Computed values

Task: estimate the HSE06+D3(BJ) result for HfTe4Ti in No. 10.
Answer: density of states within about 0.4 eV of the Fermi level 0.247 states/eV per atom

Task: estimate the r²SCAN result for a silver-on-platinum substitution (AgPt) (14-fold site) in CaPt3Sc2 in No. 123 (1 in 12).
Answer: lattice constant a 3.324 Å, lattice constant c 10.32 Å, mean distance from the doped site to its 14 nearest neighbours 3.053 Å and change in volume per atom 1.179 %

Task: estimate the r²SCAN result for a neutral germanium monovacancy (VGe) in TaGe2 (tantalum digermanide) in No. 153 (27-atom cell).
Answer: mean outward shift of the defect site's first shell of neighbours -0.049 Å and largest shift of a host atom 0.234 Å

Task: estimate the r2SCAN+rVV10 result for the (100) Ga3NiSr surface in No. 107 (8.5 Å film).
Answer: surface energy 1.2 J/m²

Task: estimate the TASK result for an iridium-on-tellurium substitution (IrTe) (6-fold site) in O9Te4 in No. 148 (1 in 16).
Answer: net spin moment of the cell 3 μB and largest spin moment on one atom 1.556 μB

Task: estimate the r²SCAN result for neutral interstitial lithium (Li_i) in CsMnTe2 in No. 2 (32-atom cell).
Answer: largest shift of a host atom 0.461 Å

Task: estimate the DFT-LDA result for a sulfur-on-arsenic substitution (SAs) in AsCoTe in No. 198 (1 in 16) (remark: doubtful: it includes the strain energy of another functional's geometry).
Answer: substitution energy -0.2 eV

Task: estimate the vdW-DF2 result for the (110) surface of Ti3PdNi2 in P4/mmm (7.9 Å film) (remark: doubtful: it includes the strain energy of another functional's geometry).
Answer: surface energy 1.4 J/m²

Q: What does HSE12 give for neutral interstitial boron (B_i) in Z phase (CrNNb) (24-atom cell)?
A: The density of states within about 0.4 eV of the Fermi level is 0.232 states/eV per atom.

Q: What does HSE give for the (10-10) Al3La3RhSn2 surface in No. 189 (12.9 Å film) (remark: doubtful: it includes the strain energy of another functional's geometry)?
A: The surface energy is 0.9 J/m².

Task: estimate the HISS result for MoO2Cl2 in Cc.
Answer: theoretical smallest direct gap 3.658 eV and hole mass (harmonic mean over directions) 2.051 m_e

Task: estimate the r²SCAN result for neutral interstitial hydrogen (H_i) in Ni2O5P in No. 70 (32-atom cell).
Answer: density of states within about 0.4 eV of the Fermi level 0.171 states/eV per atom, spin polarisation near the Fermi level 6.04 %, net spin moment of the cell 0.749 μB and largest spin moment on one atom 1.587 μB

Task: estimate the GGA-PBEsol result for the (311) CrIr3 surface in No. 221 (3.4 Å film).
Answer: net magnetic moment 0.5 μB per atom

Task: estimate the GGA-PBEsol result for Ba2NSbZn in No. 11.
Answer: volume 28 Å³ per atom

Q: What does MS1 give for the (110) surface of Ir8Pd in I4/mmm (11.5 Å film)?
A: The density of states within about 0.2 eV of the Fermi level is 1.138 states/eV per atom.

Q: What does SCAN give for the (100) Br2HK surface in No. 140 (10.9 Å film)?
A: The electron affinity is 1.8 eV.

Q: What does r2SCAN+SOC give for a lead-on-aluminum substitution (PbAl) in AgAlHfPd in No. 216 (1 in 8)?
A: The density of states within about 0.4 eV of the Fermi level is 0.348 states/eV per atom.

Q: What does HLE17 give for BeZn2SSe2 in Imm2?
A: The hole mass (harmonic mean over directions) is 0.469 m_e.

Task: estimate the MACE-MPA-0 (machine-learned potential) result for Al3Pd7 in No. 12.
Answer: volume 15 Å³ per atom

Task: estimate the r2SCAN+rVV10+SOC result for a sheet of MoPtSe6V in No. 8 (1 layer).
Answer: density of states within about 0.2 eV of the Fermi level 0.428 states/eV per atom

Q: What does GGA-PBEsol give for the (001) surface of Ta2NbW3Mo6 in Immm (20.1 Å film)?
A: The work function is 4.6 eV.

Task: estimate the DFT-LDA result for the (11-20) HfP2Y surface in No. 166 (5.7 Å film).
Answer: theoretical band gap 0.0 eV

Task: estimate the PBEsol+SOC result for a chromium-on-cadmium substitution (CrCd) in stannite copper cadmium tin sulphide in No. 121 (1 in 4).
Answer: theoretical gap between filled and empty levels 0.000 eV

Task: estimate the B3PW91 result for Rb2MnF5 in P4/mmm (remark: not the ground state).
Answer: largest spin moment on one atom 3.747 μB
As measured, Rb2MnF5 (P4/mmm) has an ordered moment of 3.3 μB (for Mn, give or take 0.1, by neutron diffraction, on a powder).